First-principles data

In the lab, NbBi2O6 (Pbca) at ambient pressure shows a volume of 13.63 Å³/atom (295 K, diffraction). CHGNet 0.3.0 (machine-learned potential) gives orthorhombic NbBi2O6 (space group Pbca) (under an applied pressure of 5 GPa) a volume of 13.4 Å³/atom.

r²SCAN predicts that orthorhombic Fe2PtNi (space group Pmmm) has an energy of formation of -0.22 eV/atom.

LDA predicts that monoclinic Cd5ZnS5Se (space group P2) (remark: doubtful: it includes the strain energy of another functional's geometry) has an energy of formation of -0.67 eV/atom.

PET-OMat-S (machine-learned potential) gives hexagonal TaVN2 (space group P-6) (remark: without LO-TO splitting) a top optical phonon of 693 cm-1.

SevenNet-0 (machine-learned potential) predicts that β-Si3N4 (uniaxially strained by -1% along [0001]) has an energy relative to the unstrained cell of 1.450 meV/atom and a uniaxial stress, positive in tension of -4.358 GPa.

PBE predicts that rhombohedral FePtSi4 (space group R-3m) has a density of states within about 0.2 eV of the Fermi level of 0.414 states/eV per atom.

LDA gives orthorhombic B4N3As (space group Imm2) (remark: doubtful: it includes the strain energy of another functional's geometry) an energy of formation of -0.45 eV/atom.

PET-OMat-S (machine-learned potential) gives Ga4BiAs2Sb (space group Pmm2) a volume of 27.7 Å³/atom.

rev-vdW-DF2 predicts that monoclinic SiBr3 (space group C2/m) has a lowest optical phonon at the zone centre (negative if imaginary) of 22.88 cm⁻¹.

Experimentally, CrO3 (Ama2) has a = 5.743, b = 8.557, c = 4.789 Å (diffraction, on the paper's own axes). Experimentally, unstrained CrO3 (Ama2) has a density of 2.8 g/cm³. PBE+D3(BJ) gives orthorhombic CrO3 (space group Ama2) (ε_biax = -1.2% in the (001) plane) a lattice constant a of 5.680 Å, a lattice constant b of 8.377 Å, a lattice constant c of 4.824 Å, a density of 2.893 g/cm³, a mean distance to the nearest neighbour of 1.625 Å and a shortest distance from O to its first shell of neighbours of 1.581 Å.

PBE gives CsLaAl2Ge2 (space group Pmm2) (+2.4% biaxial strain in the (001) plane, other dimensions held) a mean distance to the nearest neighbour of 2.852 Å, a shortest distance from Al to its first shell of neighbours of 2.454 Å and a longest distance from Al to its first shell of neighbours of 2.780 Å.

As measured, unstrained Ta4AlC3 (β, P63/mmc) has a band gap of 0 eV (metallic, no gap). r²SCAN+SOC predicts that Ta4AlC3 (space group P63/mmc) (+1.2% biaxial strain in the (0001) plane) has a calculated band gap of 0.00 eV.